First-principles data

At the HSE06 level, Cd2Hg3S2Te3 in Cm shows a calculated E_g of 0.22 eV.

At the r2SCANh level, Sc4C3 in I-43d (-0.8% biaxial strain in the (110) plane) shows a calculated direct band gap of 1.010 eV.

According to PBEsol, LuCo in R-3m has an average volume per atom of 17.7 Å³ per atom.

At the MACE-MPA-0 (machine-learned potential) level, Ti3Se4 in C2/m (at 2 GPa) shows an average volume per atom of 19.4 Å³ per atom.

At the MACE-MPA-0 (machine-learned potential) level, LaIr3Ni2 in P6/mmm shows an arithmetic mean of the Voigt and Reuss shear moduli of 76.61 GPa, an E_VRH of 201.7 GPa, an elastic tensor component C11 of 268.0 GPa, an elastic tensor component C12 of 136.9 GPa, an elastic tensor component C13 of 130.7 GPa and an elastic tensor component C33 of 321.1 GPa.

According to MS1, stannite Cu2HgSnS4 has a power reflection coefficient at 589 nm of 25.88 %, a refractive index n (λ = 589 nm) of 2.711, a k (589 nm) of 0.927, a refractive index n (λ = 193 nm) of 2.153 and a k (193 nm) of 1.528.

At the r2SCAN level, Cd7BeS6Se2 in P3m1 shows an average volume per atom of 24.9 Å³ per atom.

At the HSE06 level, MnCoPd2Ni8 in P-1 (+0.8% biaxial strain in the (001) plane) shows a total magnetic moment per atom of 1.15 μB per atom.

According to HSE06, BaAgSeF in P4/nmm has an effective mass of electrons of 0.32 m0.

At the rev-vdW-DF2 level, SiSSe in P21/c (+2% uniaxial strain along [001], other dimensions held) (remark: doubtful) shows a hole effective mass (harmonic mean over directions) of 1.576 m0.

According to PBEsol, NbCr3Al2C2 in P3m1 has a bulk modulus B_0 of 193 GPa.

According to HSE06, CdSiP2 in I-42d has an effective mass of electrons of 0.33 m0.

According to WC, BaNa6P in R-3m has a density of states N(E) averaged over approximately E_F ± 0.2 eV of 0.381 states/eV per atom.

According to r2SCAN+rVV10, Zr3Ti3CoSeS in P-6 has a density of states N(E) averaged over approximately E_F ± 0.2 eV of 0.629 states/eV per atom.

At the PBEsol+DMFT level, CaCr2In4 in I4/mmm (remark: not the ground state) shows a largest paramagnetic-state d-shell local moment at long times of 4.242 μB and a maximum instantaneous local moment of a d shell of 4.343 μB.

According to PET-OMat-S (machine-learned potential), Cu2FeAlO4 in P-3m1 (remark: without LO-TO splitting) has a highest-frequency Γ mode without LO–TO splitting of 766 cm^-1.

According to LDA, Nb5Sn in Cmmm has an average volume per atom of 17.9 Å³ per atom.

At the BEEF-vdW level, La4Hf2O in I4/mmm (remark: doubtful: it includes the strain energy of another functional's geometry) shows a formation energy from the elements of -0.35 eV atom⁻¹.

According to SevenNet-l3i5 (machine-learned potential), TaHg5 in P4/mmm (remark: doubtful: it relaxed to a cell whose proportions differ from the given one's by over 8%) has a formation energy from the elements of 0.22 eV atom⁻¹.

According to MACE-MPA-0 (machine-learned potential), BaSrGeS4 in P21/m (-2.4% uniaxial strain along [100]) has an average volume per atom of 27.2 Å³ per atom.

At the WC level, La3GeN2 in I4/mmm (remark: doubtful: it includes the strain energy of another functional's geometry) shows a formation energy from the elements of -1.17 eV atom⁻¹.

According to PET-OMat-S (machine-learned potential), NbAg2 in Immm (remark: without LO-TO splitting) has a highest-frequency Γ mode without LO–TO splitting of 181 cm^-1.

According to PET-OMat-S (machine-learned potential), VFe in Imma has an average volume per atom of 11.9 Å³ per atom. In the lab, VFe (Pm-3m) shows a volume of 12.32 Å³/atom (diffraction).

At the r2SCAN+SOC level, Ta6Te in C2/c (remark: doubtful: it includes the strain energy of another functional's geometry) shows a formation energy from the elements of 0.09 eV atom⁻¹.

According to HSE06, TaAu6Sb in P4/mmm has a calculated E_g of 0.00 eV.

According to r2SCAN, Pt3Mn4 in R3 (remark: not the ground state) has a density of states N(E) averaged over approximately E_F ± 0.2 eV of 0.585 states/eV per atom, a spin polarization ratio near the Fermi energy of -41.72 %, an arithmetic mean of the Voigt and Reuss shear moduli of 55.10 GPa, an E_VRH of 146.1 GPa, an elastic tensor component C11 of 237.0 GPa and an elastic tensor component C12 of 101.0 GPa.

According to r2SCAN+rVV10, COS in R3m has an effective mass of electrons of 1.54 m0.

According to r2SCAN, Hg3HfSe2Br6 in P21/c (+2.25% shear strain between [100] and [010]) has an effective mass of electrons of 0.48 m0.

At the rev-vdW-DF2 level, phosphonium bromide in P4/nmm shows an effective mass of electrons of 0.45 m0.

At the r2SCAN level, CuAu2In2 in P-3m1 shows an average volume per atom of 19.7 Å³ per atom.

According to r2SCAN, In2Ga2PSb3 in P3m1 (at 6 GPa) has a length of lattice vector a of 4.210 Å, a lattice constant c of 14.10 Å, a ρ of 5.873 g/cm3, an avg. NN distance r_NN of 2.572 Å, a minimum distance from Ga to its nearest neighbors of 2.498 Å and a distance from Ga to its farthest first-shell neighbor of 2.603 Å.

According to r2SCAN, HfZr4MoSi4 in P4/m (on the lattice of HfTi4MoSi4) has a density of states N(E) averaged over approximately E_F ± 0.2 eV of 0.342 states/eV per atom.